GGA-PBEsol predicts that Mo4N6WZr (P3m1, trigonal) (-2.4% uniaxial strain along [1-100]) has a length of lattice vector a of 2.818 Å, a unit-cell parameter c of 17.24 Å, a crystal density of 10.25 g/cc, an average distance from each atom to its closest neighbor of 2.152 Å, a shortest Mo nearest-neighbour distance of 2.124 Å and a distance from Mo to its farthest first-shell neighbor of 2.199 Å. PET-OMat-S (machine-learned potential) gives As2Ga2InSb (Imm2, orthorhombic) (+2% biaxial strain in the (001) plane, other dimensions held) a strain-induced change in total energy of 7.290 meV per atom and a half-trace of the in-plane stress tensor (compression negative) of 2.035 GPa. r2SCAN meta-GGA gives GeSiTaZr (Pmm2, orthorhombic) (remark: doubtful: it includes the strain energy of another functional's geometry) a formation energy from the elements of -0.4 eV/atom. PBE+D3(BJ) predicts that GeMgN2 (P3m1, trigonal) (-0.75% biaxial strain in the (0001) plane) (remark: without LO-TO splitting) has an ω_max(Γ) of 817 1/cm. rev-vdW-DF2 predicts that ReS5Se3W3 (P3m1, trigonal) has a formation energy from the elements of -0.7 eV/atom. CHGNet 0.3.0 (machine-learned potential) predicts that L10 FeNi (-1.5% uniaxial strain along [001]) has an average volume per atom of 11 Å³ per atom. In experiments on unstrained FeNi (P4/mmm), the volume is 11.49 Å³/atom (diffraction). HSE06@PBE predicts that HgSSeZn (R3m, rhombohedral) (+1% uniaxial strain along [0001]) has a calculated minimum direct band gap of 1.176 eV. DFT-LDA gives 1T-TiTe2 (P-3m1) a density of states within about 0.2 eV of the Fermi energy of 0.484 states/eV per atom and an avg. Fermi velocity vF of 4.530 10⁵ m/s. r2SCAN meta-GGA gives HfTaV4N6 (P3m1) (-1.6% biaxial strain in the (10-10) plane) a unit-cell parameter c of 14.39 Å, a crystal density of 9.448 g/cc, an average distance from each atom to its closest neighbor of 2.066 Å, a shortest V nearest-neighbour distance of 1.972 Å, a distance from V to its farthest first-shell neighbor of 2.332 Å and an out-of-plane strain normal to (10-10) of 3.434 %. GGA-PBEsol predicts that O4TiZr (R-3m, rhombohedral) (at 5 GPa) has an average electron effective mass of 1.50 m_e. GGA-PBE gives AlCu3 (P4/mmm, tetragonal) (-3% uniaxial strain along [001]) (remark: without LO-TO splitting) an ω_max(Γ) of 286 1/cm. PBE+rVV10L predicts that CGaSc3 (Pm-3m, cubic) has a polycrystalline longitudinal elastic wave velocity vl of 7.402 km s⁻¹, a polycrystalline shear wave velocity of 4.674 km s⁻¹ and a Debye temperature from elastic constants of 585.9 K. GGA-PBE gives Ag3Cu3GaSb (R3m, rhombohedral) a length of lattice vector a of 4.467 Å, a unit-cell parameter c of 23.30 Å, a crystal density of 8.735 g/cc and an average distance from each atom to its closest neighbor of 2.639 Å. SevenNet-l3i5 (machine-learned potential) predicts that N5Nb3 (Cmcm, orthorhombic) has an average volume per atom of 13 Å³ per atom. RPBE gives Sc5GaN6 (C2/m) (on the lattice of Sc5InN6) a directional harmonic mean hole mass ⟨1/mh*⟩⁻¹ of 0.435 m_e. GGA-PBE gives Ba3O9Sn2Zr (P4/mmm, tetragonal) a directional harmonic mean hole mass ⟨1/mh*⟩⁻¹ of 1.542 m_e.